Simulation summary

r2SCAN+rVV10 run on Hg4InGa7O16 (space group C2/m) finished: volume = 11.9 Å³/atom
r²SCAN run on tetragonal YCo2B2 (space group #139) finished: volume = 11.8 Å³/atom; vs measured: volume 11.84 Å³/atom (diffraction)
r2SCAN+rVV10 run on Mo2N (001) with a LaB6 (111) overlayer finished: work of separation = 2.24 J/m², shortest distance across = 1.58 Å, contact potential = 0.0851 eV
r2SCAN+rVV10 run on Pbcn V2C(111) on Fm-3m CaO(100) finished: shortest distance across = 1.86 Å, interface dipole = 1.98 eV